Simulation summary

Ga2BPAs2 (space group Imm2) by TASK -> calculated smallest direct gap 1.177 eV
Mo3CrN4 (space group R-3m) by PBEsol (remark: doubtful) -> density of states within about 0.2 eV of the Fermi level 0.651 states/eV per atom, largest spin moment on one atom 2.493 μB
Ga$_{2}$AlN$_{2}$Sb (space group #186), P = 1 GPa by r²SCAN+D3(BJ) -> change in volume -1.632 %
HfNi2Si2 (space group I4/mmm), +0.5% uniaxial strain along [110] by PBEsol -> volume 13.3 Å³ per atom
Sc5SiSeS3 (space group Cm), -3.6% biaxial strain in the (010) plane by r²SCAN -> volume 17.7 Å³ per atom
Pt3Ni3Mg2 (space group Pmmm), on the lattice of Pt3Ni3Zn2 by r²SCAN -> net magnetic moment 0.32 μB per atom
CaGe2P2 (space group R-3m), +0.8% biaxial strain in the (0001) plane by PET-MAD-S 1.6 (machine-learned potential) -> volume 20.8 Å³ per atom
manganese cobalt germanide Mn$_{2}$Co$_{3}$Ge (space group #164), P = 6 GPa by MACE-MPA-0 (machine-learned potential) -> volume 11.5 Å³ per atom
monoclinic zinc tungstate by HSE06 -> calculated smallest direct gap 4.355 eV
magnesium silicide (Mg$_{2}$Si) (space group #62) by BEEF-vdW -> volume 19.7 Å³ per atom [expt.: Mg2Si (Fm-3m): volume 21.22 Å³/atom (diffraction)]
TiS$_{2}$Br$_{2}$ (space group #12) by PET-OMAD-S+D3(BJ) (machine-learned potential) -> shear modulus (Hill average) 18.25 GPa, Young's modulus (Hill average) 45.63 GPa, Poisson's ratio (Hill average) 0.250
Heusler MnCo$_{2}$Si (space group #225), under biaxial strain of +2% in the (111) plane, other dimensions fixed by r²SCAN -> density of states within about 0.2 eV of the Fermi level 0.297 states/eV per atom, mean Fermi velocity 5.448 10⁵ m/s, spin polarisation near the Fermi level 94.73 %, largest spin moment on one atom 3.209 μB, energy relative to the unstrained cell 14.95 meV/atom, mean in-plane stress, positive in tension 10.41 GPa [expt.: unstrained MnCo2Si (L21, Fm-3m): ordered moment 3.6 μB (for Mn)]